DFT-PBEsol predicts that rhombohedral MgCd₆SeTe₆ (No. 160) has a cell volume per atom of 33 Å3/atom. DFT (r2SCAN) predicts that rhombohedral In₄AlNSb₄ (No. 160) has a cell volume per atom of 30 Å3/atom. DFT-PBEsol predicts that monoclinic Cd₃HgS₃Te (No. 8) has a cell volume per atom of 27 Å3/atom. In experiments on BaN2 (C2/c), the volume is 18.39 Å³/atom (295 K, diffraction). DFT-PBEsol predicts that monoclinic barium diazenide (BaN₂) (No. 15) has a cell volume per atom of 18 Å3/atom.